PET-OMat-S (machine-learned potential) run on Al₆CuNi (P-6m2, #187) finished: single-crystal elastic constant C11 = 111.2 GPa, single-crystal elastic constant C12 = 136.4 GPa, single-crystal elastic constant C13 = 52.14 GPa, single-crystal elastic constant C33 = 159.3 GPa, single-crystal elastic constant C44 = 16.91 GPa
PBE run on ZrSi₅C₆ (P3m1, #156) (remark: doubtful: the cell is unstable against strain in DFT) finished: single-crystal elastic constant C11 = 392.7 GPa, single-crystal elastic constant C12 = 95.92 GPa, single-crystal elastic constant C13 = 71.00 GPa, single-crystal elastic constant C33 = 452.4 GPa, single-crystal elastic constant C44 = -1992 GPa
PBE run on nickel (Ni) finished: single-crystal elastic constant C11 = 271.2 GPa, single-crystal elastic constant C12 = 155.5 GPa, single-crystal elastic constant C44 = 129.2 GPa, isotropic Poisson ratio (VRH) = 0.292, polycrystalline longitudinal sound velocity = 6.009 km s⁻¹, transverse sound velocity v_t of the polycrystalline aggregate = 3.255 km s⁻¹; vs lab value: C11 = 250 GPa (298 K), C12 = 150 GPa (rounded values), C44 = 124.2 GPa (single crystal, 300 K), Poisson's ratio = 0.3 (annealed), longitudinal speed of sound = 6040 m/s (298 K), transverse speed of sound = 3 km/s (polycrystal, 295 K)
PET-MAD-S 1.6 (machine-learned potential) run on Hg₃Na (Pm-3m, #221), on the lattice of NaPb3 finished: single-crystal elastic constant C11 = 7.66 GPa, single-crystal elastic constant C12 = 7.86 GPa, single-crystal elastic constant C44 = 2.91 GPa
rev-vdW-DF2 run on ZnSnS₂ (P4mm, #99) (remark: doubtful: the cell is unstable against strain in DFT) finished: single-crystal elastic constant C11 = 55.19 GPa, single-crystal elastic constant C12 = 121.9 GPa, single-crystal elastic constant C13 = 10.83 GPa, single-crystal elastic constant C33 = 26.58 GPa, single-crystal elastic constant C44 = 2.66 GPa
PET-MAD-S 1.6 (machine-learned potential) run on AgCu2In (P3m1) finished: single-crystal elastic constant C11 = 113.3 GPa, single-crystal elastic constant C12 = 135.3 GPa, single-crystal elastic constant C13 = 66.25 GPa, single-crystal elastic constant C33 = 173.2 GPa, single-crystal elastic constant C44 = -46.61 GPa
PET-OMat-S (machine-learned potential) run on Be3MnAu3Cd (R3) finished: single-crystal elastic constant C11 = 116.5 GPa, single-crystal elastic constant C12 = 142.8 GPa, single-crystal elastic constant C13 = 74.83 GPa, single-crystal elastic constant C33 = 197.2 GPa, single-crystal elastic constant C44 = 24.46 GPa, Γ-point frequency of the computational cell's topmost phonon branch = 437.6 cm^-1
MACE-MPA-0 (machine-learned potential) run on MnW2Si (Fm-3m) (remark: not the ground state) finished: single-crystal elastic constant C11 = 191.2 GPa, single-crystal elastic constant C12 = 220.2 GPa, single-crystal elastic constant C44 = 38.40 GPa
PBE run on Cd₂RhMn (Fm-3m, #225) (remark: doubtful: the cell is unstable against strain in DFT) finished: single-crystal elastic constant C11 = 88.16 GPa, single-crystal elastic constant C12 = 114.3 GPa, single-crystal elastic constant C44 = 84.29 GPa
SevenNet-l3i5 (machine-learned potential) run on InBN₂ (P3m1, #156) (remark: doubtful: the cell is unstable against strain in DFT) finished: single-crystal elastic constant C11 = 87.62 GPa, single-crystal elastic constant C12 = 326.0 GPa, single-crystal elastic constant C13 = 123.8 GPa, single-crystal elastic constant C33 = 491.1 GPa, single-crystal elastic constant C44 = 50.56 GPa
GFN1-xTB (tight binding) run on platinum (Pt) finished: single-crystal elastic constant C11 = 196.2 GPa, single-crystal elastic constant C12 = 192.4 GPa, single-crystal elastic constant C44 = -29.86 GPa; vs lab value: C11 = 346.7 GPa (fcc, 298 K), C12 = 250.7 GPa (cubic, single crystal), C44 = 76.5 GPa (single crystal, 300 K)
r2SCAN run on ordered Mg₀.₅Cd₀.₅O (P3m1, #156), on the lattice of MgZnO2 finished: single-crystal elastic constant C11 = 207.0 GPa, single-crystal elastic constant C12 = 204.8 GPa, single-crystal elastic constant C13 = 218.9 GPa, single-crystal elastic constant C33 = 233.9 GPa, single-crystal elastic constant C44 = -17.94 GPa
PET-MAD-S 1.6 (machine-learned potential) run on MoMg₂C₂F (P-6m2, #187) finished: single-crystal elastic constant C11 = 275.1 GPa, single-crystal elastic constant C12 = 103.7 GPa, single-crystal elastic constant C13 = 78.19 GPa, single-crystal elastic constant C33 = 399.8 GPa, single-crystal elastic constant C44 = -0.44 GPa
PBE run on Ti (Im-3m) (remark: doubtful: the cell is unstable against strain in DFT) finished: single-crystal elastic constant C11 = 91.89 GPa, single-crystal elastic constant C12 = 113.5 GPa, single-crystal elastic constant C44 = 40.58 GPa
MACE-MPA-0 (machine-learned potential) run on Sn₇Cu₃Ni₄ (P3m1, #156) finished: single-crystal elastic constant C11 = 41.18 GPa, single-crystal elastic constant C12 = 55.33 GPa, single-crystal elastic constant C13 = 50.78 GPa, single-crystal elastic constant C33 = 77.16 GPa, single-crystal elastic constant C44 = 7.60 GPa
PBE+D3(BJ) run on Ge₂CO₂ (I-4m2, #119) finished: single-crystal elastic constant C11 = 317.8 GPa, single-crystal elastic constant C12 = 2.26 GPa, single-crystal elastic constant C13 = 32.16 GPa, single-crystal elastic constant C33 = 40.62 GPa